Simulation summary

With SevenNet-l3i5 (machine-learned potential), we obtain for Zn2AgAuNa2 (space group P-6m2, No. 187) (remark: doubtful: it relaxed to a cell whose proportions differ from the given one's by over 8%) an elastic constant C44 of 10.98 GPa, a VRH Poisson's ratio of 0.364, a speed of sound (longitudinal, polycrystalline) of 2.674 km/s, a S-wave velocity of the polycrystalline material of 1.235 km/s and a Debye temperature ΘD from the average sound velocity of 154.3 K. Calculations on AgInPCl (space group P3m1) with PET-OMAD-S+D3(BJ) (machine-learned potential) yield an elastic constant C44 of 12.49 GPa. Calculations on quicklime (CaO) with PBE+D3 yield an elastic constant C44 of 75.22 GPa. In the lab, it shows a C44 of 80.03 GPa (lime, single crystal, 298 K). With GGA-PBEsol, we obtain for gold (Au) an elastic constant C44 of 35.41 GPa, a VRH Poisson's ratio of 0.435, a speed of sound (longitudinal, polycrystalline) of 3.284 km/s, a S-wave velocity of the polycrystalline material of 1.116 km/s and a Debye temperature ΘD from the average sound velocity of 147.0 K. Experimentally, Au (Fm-3m) has a C44 of 42 GPa (cubic, single crystal, 296.5 K), a Poisson's ratio of 0.42 (fcc, as drawn), a longitudinal speed of sound of 3.24 km/s (polycrystal, 295 K), a transverse speed of sound of 1200 m/s, or 1.2 km/s (293 K, hard-drawn) and a Debye temperature of 178 K (fcc, 298 K, calorimetric). Calculations on NbTaN2 (space group P4/mmm, No. 123) with PET-MAD-S 1.6 (machine-learned potential) yield an elastic constant C44 of 24.15 GPa and a VRH Poisson's ratio of 0.373. Calculations on NaCl-type lanthanum monoselenide with GGA-PBE yield an elastic constant C44 of 12.81 GPa, a VRH Poisson's ratio of 0.322, a speed of sound (longitudinal, polycrystalline) of 4.149 km/s, a S-wave velocity of the polycrystalline material of 2.128 km/s and a Debye temperature ΘD from the average sound velocity of 231.8 K. In the lab, it shows a Debye temperature of 231 K (calorimetric, low-temperature specific heat). Calculations on Ga3SbAs2 (space group P3m1, No. 156) with PET-OMat-S (machine-learned potential) yield an elastic constant C44 of 30.31 GPa, a VRH Poisson's ratio of 0.240, an empirical-model Hv of 4.971 GPa, a speed of sound (longitudinal, polycrystalline) of 4.327 km/s, a S-wave velocity of the polycrystalline material of 2.530 km/s and a Debye temperature ΘD from the average sound velocity of 282.4 K. With MACE-MPA-0 (machine-learned potential), we obtain for Ga2InLuO6 (space group P-3m1, No. 164) an elastic constant C44 of 100.5 GPa, a VRH Poisson's ratio of 0.308, a speed of sound (longitudinal, polycrystalline) of 6.047 km/s, a S-wave velocity of the polycrystalline material of 3.186 km/s and a Debye temperature ΘD from the average sound velocity of 462.7 K. Calculations on potassium tetrafluoropalladate(II) (K2PdF4) (space group I4/mmm, No. 139) with MACE-MPA-0 (machine-learned potential) yield an elastic constant C44 of 14.46 GPa. With SevenNet-l3i5 (machine-learned potential), we obtain for CdPbSSe (space group P4/mmm, No. 123) an elastic constant C44 of 18.66 GPa, a VRH Poisson's ratio of 0.299, a speed of sound (longitudinal, polycrystalline) of 3.640 km/s, a S-wave velocity of the polycrystalline material of 1.950 km/s and a Debye temperature ΘD from the average sound velocity of 219.8 K. Calculations on LaCaNa3Se4 (space group P-43m, No. 215) with GGA-PBEsol yield an elastic constant C44 of 6.48 GPa, a VRH Poisson's ratio of 0.402, a speed of sound (longitudinal, polycrystalline) of 3.657 km/s, a S-wave velocity of the polycrystalline material of 1.482 km/s and a Debye temperature ΘD from the average sound velocity of 157.2 K. With Stillinger-Weber (force field), we obtain for ZnHgSTe (space group R3m, No. 160) an elastic constant C44 of 21.65 GPa. Calculations on Mg2SbBr (space group R3m, No. 160) with PBE+D3(BJ) (remark: doubtful) yield an elastic constant C44 of 8.50 GPa and a VRH Poisson's ratio of 0.389. Calculations on SnGe6Pb (space group P3m1, No. 156) with PET-OMat-S (machine-learned potential) yield an elastic constant C44 of 10.99 GPa, a VRH Poisson's ratio of 0.341, a speed of sound (longitudinal, polycrystalline) of 3.407 km/s, a S-wave velocity of the polycrystalline material of 1.675 km/s and a Debye temperature ΘD from the average sound velocity of 185.8 K. With PET-OMat-S (machine-learned potential), we obtain for Hf3Ge3N8 (space group R3, No. 146) (remark: doubtful: the cell is unstable against strain in DFT) an elastic constant C44 of 43.19 GPa, a VRH Poisson's ratio of 0.412, a speed of sound (longitudinal, polycrystalline) of 4.962 km/s, a S-wave velocity of the polycrystalline material of 1.920 km/s and a Debye temperature ΘD from the average sound velocity of 271.2 K. With SevenNet-0 (machine-learned potential), we obtain for TaBiSr2O6 (space group R-3, No. 148) an elastic constant C44 of 41.17 GPa, a VRH Poisson's ratio of 0.342, a speed of sound (longitudinal, polycrystalline) of 5.123 km/s, a S-wave velocity of the polycrystalline material of 2.510 km/s and a Debye temperature ΘD from the average sound velocity of 338.5 K.